Calculated properties

HSE run on ZnSe in R3m finished: unit-cell parameter a = 4.028 Å, lattice parameter c = 29.69 Å, crystal density = 5.172 g/cc, avg. NN distance r_NN = 2.468 Å; vs measured: ZnSe (F-43m): density 5.26 g/cm³ (theoretical density)
HSE06+D3 run on C4H8N2O2Se in P-1, #2, -1% equibiaxial strain in (010) finished: unit-cell parameter a = 5.837 Å, lattice constant b = 7.175 Å, lattice parameter c = 8.586 Å, crystal density = 1.942 g/cc, avg. NN distance r_NN = 1.168 Å, d_min(Se–first shell) = 1.888 Å
HSE06+D3 run on SnSSe in Pmn21, #31 finished: unit-cell parameter a = 3.735 Å, lattice constant b = 6.451 Å, lattice parameter c = 12.49 Å, crystal density = 5.068 g/cc, avg. NN distance r_NN = 2.601 Å
r²SCAN run on TiMnTe8 in P422, #89 finished: unit-cell parameter a = 6.474 Å, lattice parameter c = 7.419 Å, crystal density = 6.000 g/cc, avg. NN distance r_NN = 2.900 Å
HSE run on HfSn2TiS8 in C2/m, +3.6% biaxial strain in the (001) plane finished: unit-cell parameter a = 12.89 Å, lattice constant b = 7.587 Å, lattice parameter c = 7.126 Å, crystal density = 4.177 g/cc, avg. NN distance r_NN = 2.507 Å, d_min(Ti–first shell) = 2.450 Å
HSE06+D3 run on CO2 in P42/mnm, #136, pressure: 1 GPa (remark: doubtful: two programs disagree under rVV10) finished: unit-cell parameter a = 4.187 Å, volume change = -9.242 %
rVV10 run on VPt2SSe5 in P3m1, spins alternating (0001) planes finished: unit-cell parameter a = 3.709 Å, lattice parameter c = 16.07 Å, crystal density = 7.527 g/cc, avg. NN distance r_NN = 2.537 Å
GGA-PBEsol run on RaCr2Bi2 in I4/mmm, #139, +1% equibiaxial strain in (110) finished: unit-cell parameter a = 4.718 Å, lattice parameter c = 12.76 Å, crystal density = 8.751 g/cc, avg. NN distance r_NN = 2.966 Å, d_min(Bi–first shell) = 2.776 Å, longest Bi–X distance (X = first-shell neighbor) = 2.776 Å
r²SCAN run on ilmenite CdTiO3 in R-3, #148, pressure: 6 GPa finished: unit-cell parameter a = 5.219 Å, lattice parameter c = 14.66 Å, crystal density = 6.001 g/cc, avg. NN distance r_NN = 1.943 Å; vs measured: CdTiO3 (ilmenite, R-3) at ambient pressure: a = 5.248, c = 14.906 Å (low-temperature form), density 5.8 g/cm³
HSE run on SrMg2Sb2O8 in R-3, +2.25% biaxial strain in the (0001) plane finished: unit-cell parameter a = 5.293 Å, lattice parameter c = 22.23 Å, crystal density = 4.690 g/cc, avg. NN distance r_NN = 2.002 Å, d_min(O–first shell) = 1.848 Å, longest O–X distance (X = first-shell neighbor) = 2.104 Å
r²SCAN run on H2V2O5 in C2/m, #12 finished: unit-cell parameter a = 11.98 Å, lattice constant b = 2.877 Å, lattice parameter c = 4.839 Å, crystal density = 3.674 g/cc, avg. NN distance r_NN = 1.383 Å, conventional unit cell angle β = 94.75 degrees; vs measured: H2V2O5 (C2/m): a = 12.208, b = 2.997, c = 4.84 Å (nanostructure, powder X-ray diffraction, on the paper's own axes)
GGA-PBEsol run on Mn2Rh3Sb in P-3m1, #164, -3% equibiaxial strain in (0001) finished: unit-cell parameter a = 4.211 Å, lattice parameter c = 5.517 Å, crystal density = 10.59 g/cc, avg. NN distance r_NN = 2.593 Å, d_min(Mn–first shell) = 2.581 Å, longest Mn–X distance (X = first-shell neighbor) = 3.080 Å
r²SCAN run on Sc4In2GaN7 in I4mm, #107 finished: unit-cell parameter a = 3.208 Å, lattice parameter c = 31.56 Å, crystal density = 5.903 g/cc, avg. NN distance r_NN = 2.191 Å, d_min(Ga–first shell) = 2.099 Å, longest Ga–X distance (X = first-shell neighbor) = 2.268 Å
r2SCAN+D3(BJ) run on Hf3ZrSe3Te5 in P3m1, #156, pressure: 1 GPa finished: unit-cell parameter a = 3.865 Å, lattice parameter c = 25.75 Å, crystal density = 7.486 g/cc, avg. NN distance r_NN = 2.768 Å, d_min(Te–first shell) = 2.853 Å, longest Te–X distance (X = first-shell neighbor) = 2.902 Å
r²SCAN run on Ta3Pd2 in I4/mmm finished: unit-cell parameter a = 3.289 Å, lattice parameter c = 15.49 Å, crystal density = 14.98 g/cc, avg. NN distance r_NN = 2.746 Å, d_min(Pd–first shell) = 2.717 Å, longest Pd–X distance (X = first-shell neighbor) = 3.289 Å
r²SCAN run on TaWMo4CuIr in Pmm2, #25 finished: unit-cell parameter a = 4.930 Å, lattice constant b = 4.952 Å, lattice parameter c = 5.026 Å, crystal density = 13.59 g/cc, avg. NN distance r_NN = 2.541 Å, d_min(Cu–first shell) = 2.758 Å
HSE run on ilmenite NiTiO3 in R-3, #148 finished: unit-cell parameter a = 5.026 Å, lattice parameter c = 13.79 Å, crystal density = 5.102 g/cc, avg. NN distance r_NN = 1.898 Å, d_min(Ti–first shell) = 1.860 Å, longest Ti–X distance (X = first-shell neighbor) = 2.091 Å; vs measured: a = 5.044, c = 13.819 Å (ilmenite), density 5 g/cm³ (hexagonal, 298 K)
GGA-PBEsol run on BaAgBi in P63/mmc, #194, +1.5% equibiaxial strain in (11-20) finished: unit-cell parameter a = 4.966 Å, lattice parameter c = 9.259 Å, crystal density = 7.721 g/cc, avg. NN distance r_NN = 3.112 Å, d_min(Ba–first shell) = 3.650 Å, longest Ba–X distance (X = first-shell neighbor) = 3.714 Å; vs measured: unstrained BaAgBi (P63/mmc): a = 4.953, c = 9.146 Å
r2SCAN+rVV10 run on Cu2MoCl6 in R-3 finished: unit-cell parameter a = 6.201 Å, lattice parameter c = 17.33 Å, crystal density = 3.762 g/cc, avg. NN distance r_NN = 2.235 Å
HSE run on Cs3KRb2O6 in Imm2, #44, +2.4% equibiaxial strain in (001) finished: unit-cell parameter a = 6.453 Å, lattice constant b = 13.03 Å, lattice parameter c = 7.223 Å, crystal density = 3.855 g/cc, avg. NN distance r_NN = 2.183 Å, d_min(Rb–first shell) = 2.834 Å
HSE06+D3 run on Hf2Ti2S5Se3 in Pm, #6 finished: unit-cell parameter a = 6.152 Å, lattice constant b = 3.563 Å, lattice parameter c = 12.14 Å, crystal density = 5.306 g/cc, avg. NN distance r_NN = 2.475 Å, conventional unit cell angle β = 90.80 degrees
r2SCAN+D3(BJ) run on FeCl2F6 in R-3, #148 finished: unit-cell parameter a = 7.236 Å, lattice parameter c = 8.767 Å, crystal density = 3.017 g/cc, avg. NN distance r_NN = 1.790 Å, d_min(Cl–first shell) = 1.894 Å, longest Cl–X distance (X = first-shell neighbor) = 1.894 Å
GGA-PBEsol run on SrHfFe4Ge4 in C2/m, #12 finished: unit-cell parameter a = 11.06 Å, lattice constant b = 4.051 Å, lattice parameter c = 7.609 Å, crystal density = 8.180 g/cc, avg. NN distance r_NN = 2.442 Å, conventional unit cell angle β = 111.7 degrees
GGA-PBEsol run on Mn6ZnSn in Pm, at 4 GPa finished: unit-cell parameter a = 5.209 Å, lattice constant b = 4.151 Å, lattice parameter c = 5.252 Å, crystal density = 8.651 g/cc, avg. NN distance r_NN = 2.453 Å, d_min(Zn–first shell) = 2.551 Å